CdGeCO (space group P3m1), lattice fixed to that of SnGeCO / r2SCAN / density of states within about 0.2 eV of the Fermi energy: 0.502 states/eV per atom / mean carrier speed at the Fermi energy: 3.819 10⁵ m/s
LiAg (space group P3m1) / LDA / density of states within about 0.2 eV of the Fermi energy: 0.344 states/eV per atom / mean carrier speed at the Fermi energy: 9.472 10⁵ m/s
TiSn3S4Se4 (space group Cm), uniaxial strain ε = -3% along [100] / r2SCAN / E(ε) − E(0): 4.984 meV atom⁻¹ / tension-positive uniaxial stress: -2.092 GPa
YAl3O6 (space group C2/m), biaxially strained by -3.6% in the (001) plane, cell otherwise fixed / r2SCAN / electron effective mass m*: 0.44 m₀
Hg2AsBr (space group R3m), lattice fixed to that of Hg2AsI / PBE+D3(BJ) / calculated energy band gap: 0.00 eV
LaScO3 (space group I4/mcm) / SevenNet-0 (machine-learned potential) / volume: 13.4 Å³/atom; vs experiment: LaScO3 (Pnma): volume 13.31 Å³/atom (diffraction)
WMo3S5Se3 (space group Pm), +1% uniaxial strain along [010] / GFN1-xTB (tight binding) (remark: doubtful: it relaxed to a cell whose proportions differ from the given one's by over 8%) / calculated energy band gap: 1.19 eV
Ga3PAs2 (space group P3m1), uniaxial strain ε = -2% along [1-100] / PBEsol / volume: 21.5 Å³/atom
zinc-blende BeSe (space group F-43m) / SCAN / volume: 17.1 Å³/atom
rock-salt BaO (space group Fm-3m) / r2SCAN / electron effective mass m*: 0.50 m₀; vs experiment: BaO (phase not stated): electron mass 0.86 m_e (500 to 700 K, polaron, Hall mobility)
WSiC2 (space group P-4m2) / PBE / volume: 12.0 Å³/atom
Ge2BiSb3Se8 (space group C222) / HSEsol (remark: doubtful: the step to a band edge, which was taken from another method's bands, may not hold here) / calculated energy band gap: 0.00 eV